First-principles data

γ-H4NI, neutral iodine vacancy (VI), cell size N_atoms = 48
functional: PBEsol+D3(BJ)
theoretical largest gap near EF: 2.677 eV
theoretical E_LUMO − E_HOMO: 0.000 eV

Sn3PO4F3 [P1], nitrogen-on-oxygen substitution (NO) (1-fold site), substituted fraction x = 1/12
functional: HSE12
theoretical largest gap near EF: 2.614 eV
theoretical E_LUMO − E_HOMO: 2.075 eV
total magnetization of the cell: 1 μB
maximum spin magnetic moment on a single atom: 0.171 μB
lab value: Sn3PO4F3 (R3): optical gap = 4.31 eV (at room temperature, by diffuse reflectance, on a powder)

Zn4SSe3 [P3m1], neutral Se vacancy (site 2 of 3), 32-atom cell
functional: DFT-HSE06
theoretical largest gap near EF: 2.055 eV
theoretical E_LUMO − E_HOMO: 2.055 eV

ZnBr2 [P42/nmc], gallium-on-zinc substitution (GaZn), substituted fraction x = 1/8
functional: HSE06+D3(BJ)
remark: doubtful: the run may have ended in a false, metastable or unconverged electronic or spin state
theoretical largest gap near EF: 2.347 eV
theoretical E_LUMO − E_HOMO: 0.000 eV
total magnetization of the cell: 0.500 μB
maximum spin magnetic moment on a single atom: 0.179 μB

Ba2HfSe4 [P21/m], sodium-on-barium substitution (NaBa) (site 2 of 2), 6.25% Na doping
functional: DFT-PBEsol
theoretical largest gap near EF: 1.859 eV
theoretical E_LUMO − E_HOMO: 0.000 eV

In4Ga2PAs5 [P1], tin-on-indium substitution (SnIn) (site 1 of 4), substituted fraction x = 1/12
functional: DFT-HSE06
theoretical largest gap near EF: 0.457 eV
theoretical E_LUMO − E_HOMO: 0.000 eV

KAs [P212121], neutral potassium vacancy (VK) (5-fold site), cell size N_atoms = 32
functional: DFT-r2SCAN
theoretical largest gap near EF: 0.985 eV
theoretical E_LUMO − E_HOMO: 0.000 eV

wurtzite-derived Mg2PN3, iridium-on-magnesium substitution (IrMg), substituted fraction x = 1/12
functional: r2SCAN+rVV10
theoretical largest gap near EF: 1.235 eV
theoretical E_LUMO − E_HOMO: 1.235 eV
lab value: undoped Mg2PN3 (Cmc21): optical gap = 5.0 eV (at an unstated temperature, by diffuse reflectance spectroscopy)